Calculated properties

Calculations on BaPdSn2 [C2/c, no. 15] with PET-MAD-S 1.6 (machine-learned potential) yield a ΔHf of -0.70 eV per atom.
Calculations on CaCoNiSi2 [Imma] with TASK yield a density of states within about 0.4 eV of the Fermi energy of 0.545 states/eV per atom.
Calculations on HfNbF6 [Fm-3m, no. 225] (+0.5% biaxial strain parallel to (111)) with r2SCAN yield a cell volume per atom of 17.7 Å^3/atom.
With rSCAN, we obtain for RuCo2Ni [Cm, no. 8] (+2.25% [100]/[010] shear strain) a magnetization M of 1.24 Bohr magnetons per atom.
With r2SCAN, we obtain for LiVTe2 [P-3m1, no. 164] a density of states within about 0.4 eV of the Fermi energy of 0.589 states/eV per atom and an energy difference ΔE with respect to the P63/mmc ordered configuration of 128.3 meV atom⁻¹.
When unstrained TaSe2 (P63/mmc) is measured, the volume is 21.58 Å³/atom (diffraction). Calculations on 6R-TaSe2 [R3m] (-0.5% uniaxial strain along [11-20]) with rVV10 yield a cell volume per atom of 22.6 Å^3/atom.
When unstrained Ta3N5 (Cmcm) is measured, the volume is 12.82 Å³/atom (diffraction). Calculations on orthorhombic Ta3N5 (+1.5% axial strain in the [100] direction) with PET-OMAD-S (machine-learned potential) yield a cell volume per atom of 12.7 Å^3/atom.
Calculations on Ti2CoAl5 [P4/mmm, no. 123] (at 1.5 GPa) with PBEsol+DMFT yield a highest long-lived on-site d-electron moment in the paramagnetic (PM) phase of 0.476 μ_B, a largest instantaneous d-shell magnetic moment of 1.647 μ_B and a quasiparticle mass renormalization of 1.433.
Calculations on BaSrCa4P2As2 [I4mm, no. 107] with PBEsol yield a min. optical phonon freq. at Γ (imag. as negative) of -29.75 cm-1, an average high-frequency dielectric constant of 6.607 and a polarization-averaged long-wavelength refractive index of 2.570.
Calculations on NaReO4 [I4_1/amd, no. 141] with mBJ yield a harmonic average of the effective mass of holes over crystal directions of 4.029 m_e.
Calculations on C18H8N4O2 [C2/m, no. 12] with LDA (remark: doubtful) yield an electron band mass of 1.20 m_e.
Calculations on ordered Na0.8Cs0.2H [R-3m, no. 166] with HSE06 yield a computed min. direct gap of 3.175 eV.
With PBEsol, we obtain for Cd5OS4 [I-4m2, no. 119] a bulk modulus of 68 GPa.
With r2SCAN+rVV10, we obtain for Sn2SSe3 [Cm] an electron band mass of 0.55 m_e.
With PBEsol, we obtain for Y2Cu2Cd [Immm] (on the lattice of La2Cu2Cd) an average nearest-neighbour interatomic distance of 2.750 Å and a mean bond length between the Y site and its 15 nearest neighbours of 3.382 Å.
Calculations on IrCo11 [P-62m] with BEEF-vdW yield a density of states within about 0.4 eV of the Fermi energy of 1.066 states/eV per atom, a spin polarisation in the vicinity of the Fermi level of -52.25 % and a highest spin magnetic moment among all atomic sites of 1.715 μ_B.
With PBEsol, we obtain for CoCu5Pd3 [Imm2] an a-axis length of 3.536 Å, a b lattice parameter of 8.030 Å, a lattice parameter c of 7.895 Å, a crystal density of 10.31 g cm⁻³, an average nearest-neighbour interatomic distance of 2.553 Å and a minimum first-shell distance around Pd of 2.569 Å.
With PBEsol, we obtain for HgPb3Se2Te2 [Cmmm, no. 65] (+1.2% biaxial strain parallel to (010)) an avg. in-plane stress (+ = tension) of 1.510 GPa.
With HSE06+D3, we obtain for Ge2H8N2 [P21/c] a cell volume per atom of 11.4 Å^3/atom.
Calculations on USbBi [P4/nmm, no. 129] ((001)-plane biaxial strain: +3.6%, cell clamped out of plane) with SCAN+rVV10 yield a density of states within about 0.4 eV of the Fermi energy of 2.345 states/eV per atom and a highest spin magnetic moment among all atomic sites of 2.509 μ_B.
With SCAN, we obtain for K2Sb2TeSe3 [P1] a harmonic average of the effective mass of holes over crystal directions of 1.526 m_e.
Calculations on SeOCl2 [Pca21] with r2SCAN+D3(BJ) yield a cell volume per atom of 23.0 Å^3/atom.
With r2SCAN, we obtain for InAl5N6 [P3m1, no. 156] a harmonic average of the effective mass of holes over crystal directions of 0.816 m_e.
With SCAN, we obtain for ordered Tl2Se2.5Te0.5 [I4/m, no. 87] (at 2 GPa) a density of states within about 0.2 eV of the Fermi energy of 0.498 states/eV per atom.
With PBEsol, we obtain for In4GaB2P7 [Imm2] (on the lattice of In4GaB2As7) (remark: doubtful: the gap is so narrow that the bands may be inverted) a harmonic average of the effective mass of holes over crystal directions of 0.081 m_e.
Calculations on Cs3RbOCl2 [Immm, no. 71] with DSH yield a computed Eg of 3.81 eV.
With PBEsol+D3(BJ), we obtain for C4H15B11Br6Ge [P-1] an electron band mass of 1.07 m_e.
Calculations on Ga3AsSeS2 [Cm, no. 8] with PET-OMat-S (machine-learned potential) (remark: doubtful: it includes the strain energy of another functional's geometry) yield a ΔHf of -0.13 eV per atom.
With MS-B86bl, we obtain for K2CaH4 [I4/mmm, no. 139] (remark: doubtful) a harmonic average of the effective mass of holes over crystal directions of 3.038 m_e.
In experiments on unstrained Bi2O3 (β, tetragonal, P-421c), the band gap is 2.58 eV. Calculations on ε-Bi2O3 [Pccn] (-3.6% biaxial strain in the (001) plane) with PBEsol yield a computed min. direct gap of 1.764 eV.
With r2SCAN+D3(BJ), we obtain for Ba2In2O5 [Ima2] (remark: doubtful) a harmonic average of the effective mass of holes over crystal directions of 0.719 m_e.
Calculations on VTi5C6 [C2/m, no. 12] (+0.75% biaxial strain parallel to (100)) with r2SCAN yield an a-axis length of 5.250 Å, a b lattice parameter of 9.190 Å, a lattice parameter c of 5.305 Å, a crystal density of 4.992 g cm⁻³, an average nearest-neighbour interatomic distance of 2.140 Å and a minimum first-shell distance around C of 2.128 Å.